Computed values

At the RPBE level, monoclinic Fe2BSb (space group P2_1, No. 4) shows a formation energy of 0.25 eV per atom.
According to SevenNet-l3i5 (machine-learned potential), orthorhombic Pb2SnTiO6 (space group Pmm2, No. 25) has a formation energy of -1.84 eV per atom.
According to PBEsol+SOC, tetragonal Th2BiPTe2 (space group P-4m2, No. 115) (remark: doubtful: it includes the strain energy of another functional's geometry) has a formation energy of -0.98 eV per atom.
At the PET-OMat-S (machine-learned potential) level, NiAs-type CrSb shows a formation energy of 0.11 eV per atom. Experimentally, CrSb (P63/mmc) has a formation enthalpy of -5.999 kJ/mol, or -0.03109 eV/atom (powder, 298 K, high-temperature direct synthesis calorimetry).